C14 TiCr2 [P63/mmc]
functional: r2SCAN+D4
bulk modulus B: 214 GPa
experimental value: bulk modulus 159 GPa (C14)

B2 HfCo [Pm-3m]
functional: r2SCAN+rVV10
average volume per atom: 15.7 A^3/atom
experimental value: volume 15.84 Å³/atom (diffraction)

B2 HfRh
functional: rVV10
average volume per atom: 17.8 A^3/atom
experimental value: volume 16.80 Å³/atom (diffraction)

Mn5Si3O12 [Ia-3d]
functional: RPBE
magnetic moment: 0.15 Bohr magnetons per atom

Cl2MoO [C2/m]
functional: r2SCAN+D4
cell length a: 13.010 Å
b-axis length: 3.757 Å
unit cell dimension c: 6.527 Å
angle β between lattice vectors a and c: 105.42 degrees
experimental value: a = 12.721, b = 3.755, c = 6.524 Å (monoclinic NbOCl2-type layered, on the paper's own axes)

MgIn2S4 [Imma]
functional: B3LYP
average volume per atom: 23.0 A^3/atom
experimental value: MgIn2S4 (Fd-3m): volume 21.80 Å³/atom (diffraction)

Fe2GaMn [Fm-3m]
functional: optB88-vdW
heat of formation: -0.07 eV atom⁻¹

FLi
functional: PET-OMATPES (a learned potential that was trained on r2SCAN), at its own relaxed structure and not DFT's
average volume per atom: 7.8 A^3/atom
experimental value: volume 8.17 Å³/atom (diffraction)

BaF4Mn [Cmc2_1]
functional: GGA-PBE
remark: in its own antiferromagnetic order
magnetic moment: 0.00 Bohr magnetons per atom

monoclinic As2Te3
functional: RPBE
remark: it relaxed far from the starting structure
heat of formation: 0.01 eV atom⁻¹
experimental value: formation enthalpy -37.7 kJ/mol, or -0.0781 eV/atom (monoclinic, 298.15 K)

CsCl-type AuCs
functional: r2SCAN+D4
heat of formation: -0.32 eV atom⁻¹

BaFe2Se3 [Pnma]
functional: MS2
heat of formation: -0.94 eV atom⁻¹

Ruddlesden-Popper Sr2TiO4 [I4/mmm]
functional: B3LYP
cell length a: 3.914 Å
unit cell dimension c: 12.663 Å
experimental value: a = 3.88, c = 12.6 Å (K2NiF4 type, X-ray diffraction)

CaH2O2 [P-3m1]
functional: r2SCAN0
remark: without LO-TO splitting
top zone-centre optical mode: 3925 cm⁻¹
experimental value: highest zone-centre phonon 3637 cm⁻¹ (portlandite, powder, FTIR)

CsCl-type IrZr
functional: vdW-DF2
average volume per atom: 19.4 A^3/atom
experimental value: volume 18.26 Å³/atom (diffraction)

rock-salt FNa [Fm-3m]
functional: AM05
orientation-averaged shear modulus G: 29.9 GPa
polycrystalline Young's modulus E: 72.9 GPa
isotropic Poisson's ratio: 0.220
c11: 88.8 GPa
c12: 20.7 GPa
c13: 20.7 GPa
experimental value: shear modulus 31.16 GPa (NaCl structure, polycrystal, 298 K, Voigt-Reuss-Hill average of single-crystal constants, from single-crystal elastic constants), Young's modulus 76 GPa, Poisson's ratio 0.234 (298.15 K), C11 93.3 GPa (300 K, ultrasonic pulse-echo), C12 24.59 GPa (300 K)

LiMgO4V [Cmcm]
functional: revPBE
average volume per atom: 11.4 A^3/atom
experimental value: volume 10.80 Å³/atom (293 K, diffraction)

SrMgSnSe4 [Fdd2]
functional: GGA-PBEsol
average volume per atom: 28.1 A^3/atom
experimental value: volume 28.47 Å³/atom (293 K, diffraction)

1T-FeI2, at the r2SCAN+U+rVV10 geometry
functional: PBEsol with its own U and V
calculated bandgap energy: 2.11 eV

BaHo2ZnO5 [Pnma]
functional: r2SCAN+D3
remark: of the electrons alone, at long wavelengths
RI: 2.05
double refraction: 0.0201

B2 YAu [Pm-3m]
functional: vdW-DF-cx
cell length a: 3.555 Å
experimental value: a = 3.559 Å (CsCl type, 298 K)

cubic Laves phase Co2Ta
functional: BLYP
Co spin moment: 0.34 Bohr magnetons

La2MgTiO6 [P21/c]
functional: PBE0
remark: of the electrons alone, at long wavelengths
RI: 2.11
double refraction: 0.0309

BiITe [P3m1]
functional: GGA-PBE
unit cell dimension c: 7.586 Å
experimental value: a = 4.31, c = 6.83 Å (CdI2 type (C6))

NaO10Te4Y [P4_2/nbc]
functional: r²SCAN
cell length a: 8.988 Å
unit cell dimension c: 13.376 Å
experimental value: a = 8.934, c = 13.485 Å (298 K, diffraction)

orthorhombic ZnSb [Pbca]
functional: rVV10
cell length a: 6.377 Å
b-axis length: 7.858 Å
unit cell dimension c: 8.254 Å
experimental value: a = 6.218, b = 7.741, c = 8.115 Å (diffraction, on the paper's own axes)

spinel Sn3N4 [Fd-3m]
functional: HSE
calculated bandgap energy: 1.79 eV
experimental value: band gap 1.55 eV (γ, spinel)

Mg2Pb [Fm-3m]
functional: PBE+D3
cell length a: 6.802 Å
experimental value: a = 6.836 Å (300 K)

pyrite-type MnTe2 [Pa-3]
functional: r2SCAN+D4
Mn spin moment: 4.37 Bohr magnetons
experimental value: ordered moment 5 μB (cubic, for Mn, 4.2 K)

chalcopyrite AlCuS2 [I-42d]
functional: GGA-PBEsol
bulk modulus B: 91 GPa
experimental value: bulk modulus 94 GPa (chalcopyrite)

EuO [Fm-3m]
functional: optB86b-vdW
Eu spin moment: 6.55 Bohr magnetons
experimental value: ordered moment 6.9 μB (rock salt, for Eu)

AsClHg3S4 [P6_3mc]
functional: vdW-DF-cx
calculated smallest valence-to-conduction band separation at the same k-point: 1.76 eV